DFT results

At the HSE06 hybrid DFT level, Lu4Sr3O9 (space group R32) (lattice parameters set to Ba3Lu4O9 values) shows a calculated smallest direct gap of 4.507 eV.
According to DSH, InRb3H6 (space group Fm-3m) has a calculated smallest direct gap of 4.899 eV.
At the r²SCAN+D3(BJ) level, Zn2BeCaS4 (space group P3m1) shows a calculated smallest direct gap of 2.800 eV.
At the B3PW91 level, ordered Mg0.5Zn0.5Se (space group Pmn2_1) (lattice parameters set to MgCdSe2 values) shows a calculated smallest direct gap of 2.318 eV.
According to GW (G0W0@HSE06), ordered Sc0.5In0.5N (space group R3m) (ε = +1.5% along [0001], all other strain components zero) has a calculated smallest direct gap of 2.380 eV.
According to r²SCANh, Ge2SSe3 (space group Cm) (-2.4% biaxial strain in the (001) plane) has a calculated smallest direct gap of 2.019 eV.
At the PBEsol+D3(BJ) level, tetragonal SiS2 (space group I-42d) (+1.6% biaxial strain in the (100) plane, other dimensions held) shows a calculated smallest direct gap of 3.188 eV.
At the r2SCAN meta-GGA level, Mg2BaN2 (space group P-3m1) (under 6 GPa) shows a calculated smallest direct gap of 1.550 eV.
At the GW (G0W0@r²SCAN) level, ordered Sr0.75Ca0.25Br2 (space group I4/mmm) (-1.5% [001] uniaxial strain) shows a calculated smallest direct gap of 6.274 eV.
According to DD-PBE0+SOC, BaCdF4 (space group Cmc21) (on the lattice of BaMgF4) has a calculated smallest direct gap of 8.936 eV.
According to PBE0, ordered Sn0.1Ge0.3Si0.6 (space group I-4m2) (-1% [110] uniaxial strain) has a calculated smallest direct gap of 1.489 eV, a ΔE vs. the undeformed cell of 0.791 meV atom⁻¹ and an axial stress under uniaxial loading (tensile positive) of -1.138 GPa.
According to M11, HfCs2Cl4Br2 (space group C2/m) ((100) plane strained biaxially by +1%) has a calculated smallest direct gap of 10.26 eV.
At the HSE06 hybrid DFT level, ScPO4 (space group P2_1/c) shows a calculated smallest direct gap of 5.116 eV.
At the RS-DDH level, ordered AlP0.8Sb0.2 (space group Cm) (lattice parameters set to Ga5P4Sb values) shows a calculated smallest direct gap of 1.451 eV.
At the r2SCAN meta-GGA level, Al2InBN4 (space group P-42m) (+3.6% [001] uniaxial strain) shows a calculated smallest direct gap of 2.630 eV.
At the HSE06 hybrid DFT level, VYS4 (space group I4_1/a) shows a calculated smallest direct gap of 1.338 eV.
At the HSE06 hybrid DFT level, ordered RbAu3Se1.5S0.5 (space group Cm) shows a calculated smallest direct gap of 2.186 eV.
According to vdW-DF-cx, Bi2Ca4O (space group I4/mmm) has a calculated smallest direct gap of 1.178 eV.
According to HSE06 hybrid DFT, B2NP (space group P-4m2) ((110) plane strained biaxially by -3%) has a calculated smallest direct gap of 1.944 eV.
At the SOGGA11-X level, Co2SbAsSe2 (space group P2_1) shows a calculated smallest direct gap of 3.284 eV.
According to DFT (PBEsol), ordered Ge0.3Si0.7 (space group Imm2) (lattice parameters set to Sn3Si7 values) has a calculated smallest direct gap of 0.495 eV.
At the DD-PBE0 level, TiHfN2O (space group I4mm) shows a calculated smallest direct gap of 2.349 eV.
At the optB88-vdW level, monoclinic Cu2GeS3 (space group Cc) (ε = +1.6% along [001], all other strain components zero) shows a calculated smallest direct gap of 0.187 eV. In the lab, unstrained Cu2GeS3 (Cc) shows a band gap of 1.65 eV (powder, 295 K, quantum-efficiency edge).
At the HSE06 hybrid DFT level, MgGeP2 (space group P-4m2) shows a calculated smallest direct gap of 1.120 eV. When MgGeP2 (sphalerite, F-43m) is measured, the band gap is 2.0 eV.